Simulation summary

According to PBEsol, monoclinic GaInZnGeN4 [Pm, no. 6] has a volume of 12.4 Å3/atom.

According to HSE06+D3(BJ), MgTe [C2/m] has a volume of 30.6 Å3/atom. Experimentally, MgTe (P63mc) has a volume of 32.42 Å³/atom (diffraction).

At the PET-MAD-S 1.6 (machine-learned potential) level, trigonal Sn2ZrBa3O9 [P-3m1, no. 164] shows a volume of 14.4 Å3/atom.

According to PET-OMat-S (machine-learned potential), orthorhombic Ni5V [Cmmm, no. 65] has a volume of 11.0 Å3/atom.

According to SG4, Cs2HfCl6 [Fm-3m] has a volume of 32.2 Å3/atom.

At the PBEsol level, hexagonal Al3PAs2 [P63mc, no. 186] (-2% strain applied along the [1-100] axis) shows a volume of 21.9 Å3/atom.

According to PBEsol, Ba2MgN6C6O6 [R-3] has a volume of 11.2 Å3/atom. Measurements on Ba2MgN6C6O6 (R-3) find a volume of 11.37 Å³/atom (153 K, diffraction).

According to optB88-vdW, HfMo5Ge2 [P-4m2] has a volume of 16.0 Å3/atom.